Simulation summary

PtTe (R-3m, rhombohedral)
functional: DFT-PBEsol
cell parameter a: 3.957 angstrom
cell parameter along the c axis: 19.91 angstrom
density: 11.91 g cm⁻³
nearest-neighbor distance averaged over all atoms: 2.596 angstrom
shortest interatomic distance: 2.596 angstrom
expt.: a = 3.958, c = 19.819 Å (295 K, powder X-ray diffraction)

Mg2CdZnTeSO2 (Pm, monoclinic)
functional: WC
remark: doubtful: it includes the strain energy of another functional's geometry
Mg2CdZnS2O2–Mg2CdZnTe2O2 mixing energy (Pm endmembers as reference): 58.20 meV per atom

Pb2SO5 (C2/m, monoclinic)
functional: PW91
V/N: 16.5 Å^3/atom
expt.: volume 15.39 Å³/atom (diffraction)

CoNi2Si6 (Immm, orthorhombic)
functional: DFT-PBEsol
cell parameter a: 3.775 angstrom
length of lattice vector b: 5.347 angstrom
cell parameter along the c axis: 11.34 angstrom

TaNb3N4 (P-6m2, hexagonal), point defect C_{N} (next to 6 Nb), 1/16 substitution
functional: DFT-PBEsol
substitutional energy: 1.93 eV

BaMn2As2 (I4/mmm, tetragonal), (101) surface, slab thickness = 7.5 Å
functional: DFT-PBE
remark: not the ground state
theoretical bandgap energy: 0.00 eV
expt.: bulk BaMn2As2 (I4/mmm): band gap 0.86 eV (single crystal, infrared transmission)

In5N2As3 (Cm, monoclinic), point defect Hg_{In} (site 2 of 5), 1/15 substitution
functional: DFT (LDA)
near-Fermi-level density of states (DOS, window half-width ≈ 0.4 eV): 0.163 states/eV per atom

Li4AgInSn2 (R-3m), Zn substituting for Ag, 1 in 4
functional: DFT-PBE
near-Fermi-level density of states (DOS, window half-width ≈ 0.4 eV): 0.266 states/eV per atom

GaNbC2 (P63mc), neutral Ga-on-Nb antisite, 32-atom cell, from the pure elements
functional: DFT-PBEsol
remark: doubtful
defect formation energy: 3.15 eV

Ca4As2Se (P-6m2, hexagonal)
functional: PW91
remark: doubtful
m_h* (harmonic average over directions): 0.444 m0

TiHfSe4 (P-3m1), Al substituting for Hf, 1 in 4
functional: rev-vdW-DF2
near-Fermi-level density of states (DOS, window half-width ≈ 0.4 eV): 0.275 states/eV per atom

BiSb3Te6 (Cm, monoclinic), point defect V_{Te}^× (next to 1 Bi and 2 Sb), simulation box of 30 atoms
functional: r2SCAN+D3(BJ)
remark: doubtful: the average over energy may be far from the value at the Fermi level itself, and can even change the other way
near-Fermi-level density of states (DOS, window half-width ≈ 0.4 eV): 0.136 states/eV per atom

WMoSe4 (P-6m2, hexagonal), point defect W_{Se}^× (next to 3 Mo), 24-site supercell, all Δμ = 0 relative to the elemental phases
functional: rev-vdW-DF2
defect formation energy: 5.71 eV

ReSTe (R3m)
functional: r2SCAN+rVV10+SOC
near-Fermi-level density of states (DOS, window half-width ≈ 0.2 eV): 0.778 states/eV per atom
average Fermi velocity: 2.643 10⁵ m/s

Fe3Co (R-3m, rhombohedral)
functional: DFT (LDA)
cell parameter a: 7.790 angstrom
cell parameter along the c axis: 2.395 angstrom

W2As2IBr (Pm, monoclinic)
functional: DFT (LDA)
near-Fermi-level density of states (DOS, window half-width ≈ 0.4 eV): 0.499 states/eV per atom